Heusler HfPd2Sn (Fm-3m): calculated and measured properties

### Lattice constant a
| source | value | notes |
|---|---|---|
| DFT (r2SCAN) | 6.56 Å | calculated |
| expt. | 6.527 Å | cubic MnCu2Al-type full Heusler, 300 K, powder XRD |